First-principles data

Ac2Po3S2 in Cmcm by DFT (r2SCAN) → magnetic moment 0.0 Bohr magnetons per atom
Ruddlesden-Popper Ba2SnO4 in I4/mmm by r2SCAN+rVV10 → magnetic moment 0.0 Bohr magnetons per atom
tetragonal MgCu2GeTe4 in I-42m by DFT (r2SCAN) → magnetic moment 0.0 Bohr magnetons per atom
four-layer hexagonal barium ruthenate by DFT (r2SCAN) → magnetic moment 0.0 Bohr magnetons per atom [observed: BaRuO3 (3C cubic perovskite, Pm-3m): saturation moment per atom 0.16 μB]
Sn4TeSe3 in Pm by r2SCAN+rVV10 → magnetic moment 0.0 Bohr magnetons per atom
monoclinic ordered Ga0.75Al1.25O3 in Cm by hybrid DFT (HSE06) → magnetic moment 0.0 Bohr magnetons per atom
tetragonal ordered Mg0.5Zn3.5PdO5 in P-4m2 by DFT (r2SCAN) → magnetic moment 0.0 Bohr magnetons per atom
orthorhombic potassium triselenide in Cmce by DFT (r2SCAN) → magnetic moment 0.0 Bohr magnetons per atom